Simulation summary

trigonal Be4VO5 in P3m1, no. 156 was studied in r²SCAN+U, where its average volume per atom equals 7.5 Å^3/atom.
ScGaO2 in P-3 was studied in r2SCAN, where its average volume per atom equals 12.9 Å^3/atom.
cubic CoO2 in Fd-3m, no. 227 was studied in r²SCAN+U, where its average volume per atom equals 10.3 Å^3/atom. In experiments on CoO2 (Cm), the volume is 10.12 Å³/atom (diffraction).
Cu4O in C2/c was studied in r2SCAN, where its average volume per atom equals 11.2 Å^3/atom.
cubic Co4Si3 in Im-3m, no. 229 was studied in r2SCAN, where its average volume per atom equals 11.0 Å^3/atom.
monoclinic CrTa17N9 in Cm, no. 8 was studied in r2SCAN, where its average volume per atom equals 13.2 Å^3/atom.
Cs2Mn4BeP4 in P-4m2 was studied in r²SCAN+rVV10, where its average volume per atom equals 25.2 Å^3/atom.
Within r²SCAN+rVV10, triclinic Tm4LuOsTe4 in P-1, no. 2 is found to have an average volume per atom of 27.5 Å^3/atom.
Within r2SCAN, monoclinic Lu2RuO5 in C2/m, no. 12 is found to have an average volume per atom of 12.5 Å^3/atom.
trigonal BiInNbTe5 in P3, no. 143 was studied in r²SCAN+rVV10, where its average volume per atom equals 33.3 Å^3/atom.
Within r²SCAN+rVV10, monoclinic Mg2NiP2 in C2/m, no. 12 is found to have an average volume per atom of 16.4 Å^3/atom.
tetragonal Sr4CuO5 in I-4, no. 82 was studied in r2SCAN, where its average volume per atom equals 15.7 Å^3/atom.